Calculated properties

Compound & Space group & Case & Method & Calculated Eg [eV] & measured \\
\hline
Pt2Cu2TeS3 & I4/mmm & - & DFT-r2SCAN & 0.00 & - \\
rhombohedral ScAsSe2Te & R3m, rhombohedral & - & PBE+D3(BJ) & 0.57 & - \\
orthorhombic osmium(IV) sulfide (1 0 0) & Pnnm, orthorhombic & 18.0 Å thick & DFT-HSE06 & 0.00 & bulk OsS2 (pyrite, Pa-3): optical gap = 2.0 eV (polycrystal) \\
monoclinic NaLiY2Se4 (sodium lithium yttrium selenide) & C2/m, monoclinic & - & DFT-PBE & 1.72 & - \\
beta-Sn & I41/amd & (101) surface, 5.7 Å film & DFT-PBE & 0.00 & bulk Sn (I41/amd): band gap = 0 eV (a metal, no gap) \\
4H-lead diiodide & - & two-dimensional crystal, 2 ML & PBE+D3(BJ) & 2.45 & PbI2 (P63mc): optical gap = 2.58 eV (nanostructure, 3 layers, 3 nm, 4 K, exciton photoluminescence peak wavelength) \\
anti-Ruddlesden-Popper Sr4Sb2O & I4/mmm & - & HSE06@PBE & 1.61 & - \\
WTi3C4 & C2/m & - & DFT-PBEsol & 0.00 & - \\
hexagonal boron nitride & P-6m2, hexagonal & two-dimensional crystal, 2 ML & LDA (VWN) & 4.32 & BN (P-6m2): optical gap = 6.15 eV (nanostructure, 1 layer, 4 K, deep-UV reflectance contrast) \\
rhombohedral germanium carbide (11-20) & R-3m, rhombohedral & 16.3 Å thick & DFT-PBEsol & 0.00 & - \\
blue gold (AuIn2) & - & (1 1 1)-oriented surface, 15.1 Å thick & DFT-PBEsol & 0.00 & bulk AuIn2 (Fm-3m): band gap = 0 eV (a metal, no gap) \\
alpha-germanium(II) sulfide & - & two-dimensional crystal, 5 ML & HSE06@PBE & 2.05 & GeS (Pnma): band gap = 1.6 eV (nanostructure, 60 layers, absorption edge) \\
monoclinic SnSiO4 & C2, monoclinic & - & DFT-PBE & 2.49 & - \\
GaBiSb6Se4Te8 & - & sheet & HSE06@PBE & 0.74 & - \\
MgSn2O3 & P21/m & (010) surface, 6.0 Å film & HSE06@PBE & 2.40 & - \\
zincblende aluminium antimonide & - & - & rSCAN & 1.50 & band gap = 1.68 eV (27 K) \\
tetragonal Bi2OS2 & P4/nmm, tetragonal & two-dimensional crystal, 1 layer thick & HSE06@PBE & 1.23 & Bi2OS2 (P4/nmm): optical gap = 0.99 eV (from a Tauc plot that assumes a direct transition, at an unstated temperature, by diffuse reflectance, on a powder) \\
monoclinic BiInSe3 (bismuth indium selenide) & P21/m, monoclinic & two-dimensional crystal, 2 ML & PBE0@PBE & 1.52 & BiInSe3 (alloy, R-3m): band gap = 0.85 eV (film, optical) \\
orthorhombic zirconium(III) nitride & Immm, orthorhombic & - & DFT-PBEsol & 0.00 & ZrN (NaCl type, Fm-3m): band gap = 0 eV (a metal, no gap) \\
rhombohedral HfZr2Se6 (hafnium zirconium selenide) & R-3, rhombohedral & two-dimensional crystal, 3 ML & DFT (LDA) & 0.36 & - \\
ScAlN2 & P4/mmm & - & DFT (LDA) & 0.51 & - \\
AgInI4 & P2/m & - & PBE+D3(BJ) & 0.53 & - \\
monoclinic InGa2Al2As5 (indium gallium aluminum arsenide) & Cm, monoclinic & (0 1 0)-oriented surface, 4.1 Å thick & DFT-PBE & 1.75 & - \\
orthorhombic CdZnTe2 (cadmium zinc telluride) & Pmn21, orthorhombic & (1 0 0)-oriented surface, 9.0 Å thick & DFT-PBE & 1.73 & - \\
orthorhombic antimony(III) selenide & Pnma, orthorhombic & - & HSE06+D3(BJ) & 1.23 & band gap = 1.2 eV (orthorhombic) \\
trigonal CdHgSeTe (11-20) & P3m1, trigonal & 9.1 Å thick & DFT-r2SCAN & 1.31 & - \\
BaSrZr2O6 & Imm2 & - & DFT-PBE & 3.60 & - \\
trigonal ScGaAlN3 (scandium gallium aluminum nitride) & P3m1, trigonal & (11-20)-oriented surface, 8.1 Å thick & DFT-r2SCAN & 2.19 & - \\
rutile titanium(IV) oxide & P42/mnm, tetragonal & - & DFT-PBEsol & 1.82 & band gap = 3.01 eV (rutile) \\
Be3Zn3Se3Te2S & P31m & - & DFT-r2SCAN & 2.44 & - \\
tetragonal Sr2CaMgF8 (strontium calcium magnesium fluoride) & I4/mmm, tetragonal & - & DFT-PBEsol & 6.04 & - \\
tetragonal Ca4ZnO5 (calcium zinc oxide) & I4/m, tetragonal & (1 1 0)-oriented surface, 21.1 Å thick & DFT-PBE & 2.27 & - \\